First-principles data

TcGaFeNi3O8 [R3m, #160] by r²SCAN+U -> volume 10.5 A^3/atom
Mn4NbTiSb2 [P4/mmm, #123] by r2SCAN -> volume 17.0 A^3/atom
ThPtSn [F-43m] by r2SCAN -> volume 26.2 A^3/atom
ZrTiGe2N5 [P2/c] by r2SCAN -> volume 11.6 A^3/atom
Cu3Nb2N3S [Cmcm] by r²SCAN+rVV10 -> volume 11.6 A^3/atom
InSbSe3 [P21/m, #11] by r²SCAN+rVV10 -> volume 26.4 A^3/atom
YSeF [R-3m, #166] by r²SCAN+rVV10 -> volume 21.0 A^3/atom [experimental value: YSeF (Pnma): volume 21.28 Å³/atom (diffraction)]
Nb2CaS6 [P-1, #2] by r2SCAN -> volume 23.3 A^3/atom
WTi3N6 [P-3, #147] by r2SCAN -> volume 13.1 A^3/atom
Cu8Si [Fm-3m] by r2SCAN -> volume 11.6 A^3/atom
BaIn2Bi2 [R-3m] by r²SCAN+rVV10 -> volume 37.4 A^3/atom
CoW2MgP4 [P-6m2, #187] by r²SCAN+rVV10 -> volume 14.5 A^3/atom
ZrGaAuO4 [P31m, #157] by r2SCAN -> volume 12.6 A^3/atom
TiIn2CaO6 [Pc, #7] by r2SCAN -> volume 12.1 A^3/atom
TiCuLa2O6 [I-4m2, #119] by HSE06 -> volume 13.1 A^3/atom
InHfPSe6 [P21/m] by r²SCAN+rVV10 -> volume 26.8 A^3/atom
NbLaF7 [P21, #4] by r²SCAN+rVV10 -> volume 16.5 A^3/atom
BiAgSr [Pnma, #62] by r²SCAN+rVV10 -> volume 28.8 A^3/atom [experimental value: BiAgSr (P63/mmc): volume 29.10 Å³/atom (diffraction)]
NiFeSi [P63/mmc, #194] by r2SCAN -> volume 11.2 A^3/atom
SnIrMnU [F-43m, #216], non-spin-polarized by r2SCAN -> volume 17.6 A^3/atom
CoSn2Si2 [P-4m2] by r2SCAN -> volume 18.2 A^3/atom
MoTaO4 [I41md, #109] by HSE06 -> volume 11.8 A^3/atom
Ta4B3 [I-43d, #220] by r2SCAN -> volume 12.6 A^3/atom
GaCuO [P-3, #147] by r2SCAN -> volume 11.0 A^3/atom
WAg2Cs4SiS8 [C2, #5] by HSE06 -> volume 32.9 A^3/atom
SnPd9Rh4Co6 [P4/mmm, #123] by r2SCAN -> volume 13.9 A^3/atom
IrRu3 [Pm-3m, #221] by r2SCAN -> volume 13.7 A^3/atom
BiCrMg2 [P4/nmm, #129] by r²SCAN+rVV10 -> volume 23.2 A^3/atom
Mo3Ta3C [P21/m, #11] by r2SCAN -> volume 15.2 A^3/atom
Ta2AgYTe6 [P-1, #2] by r²SCAN+rVV10 -> volume 28.3 A^3/atom
VNbN2 [P63/mmc, #194] by PBEsol -> volume 9.5 A^3/atom
YAl4N5 [Cmmm] by r2SCAN -> volume 10.3 A^3/atom